Calculated properties

- MgRh2Zn3Si2 [P3m1], neutral Zn vacancy (next to 4 Rh, 3 Si and 4 Zn), 32-atom cell: TPSS electronic DOS in a window of about ±0.4 eV centered on the Fermi energy 0.322 states/eV per atom
- LaNpAu4Ge4 [Cmmm]: PBEsol+D3(BJ)-ATM volume per atom 19 Å^3/atom
- AuPSr [Immm]: r2SCAN+SOC electronic DOS in a window of about ±0.2 eV centered on the Fermi energy 0.050 states/eV per atom
- Ge2Mn6P [P-62m], (10-10) slab, 5.5-Å-thick slab: HSEsol theoretical bandgap 0.0 eV
- Hf6PtSn [Pm-3], Au substituting for Pt (AuPt), site fraction 1/4: SevenNet-l3i5 (machine-learned potential) energy of substitution 1.1 eV
- Al6CuNi2Rh3 [C2/m], (001) slab, 6.2-Å-thick slab: r2SCAN+rVV10 (remark: doubtful) electronic DOS in a window of about ±0.2 eV centered on the Fermi energy 0.425 states/eV per atom
- Se2Si [P-4m2]: rVV10 (remark: doubtful) hole effective mass m_h* harmonically averaged over directions 0.699 m_0
- beta-InSe, neutral Se vacancy (VSe), supercell size: 32 atoms: HSE06+D3(BJ) theoretical largest energy gap near the Fermi level 0.836 eV, theoretical occupied-unoccupied gap 0.836 eV; vs experiment: InSe (P63/mmc): band gap = 1.34 eV (as the energy of the lowest free exciton, at 17 K, by optical absorption, on a single crystal)
- Mo2Te8VW [P3m1], neutral Te vacancy (Vac_{Te}) (site 6 of 8), supercell size: 36 atoms: HSE06 theoretical largest energy gap near the Fermi level 0.605 eV, theoretical occupied-unoccupied gap 0.605 eV, net magnetic moment of the simulation cell (spin only) 5 Bohr magnetons, maximum spin magnetic moment on a single atom 2.162 Bohr magnetons
- Ti2VSi2 [P4/mbm], As substituting for Si, 1 in 12: LDA electronic DOS in a window of about ±0.4 eV centered on the Fermi energy 0.629 states/eV per atom
- Sr2Pt2Pd2P3 [I-4m2], (100) surface, 4.2 Å film: r2SCAN theoretical bandgap 0.0 eV
- O4Sr2Ta [I4/mmm], (100) slab, 10.0-Å-thick slab: r2SCAN electronic DOS in a window of about ±0.2 eV centered on the Fermi energy 0.342 states/eV per atom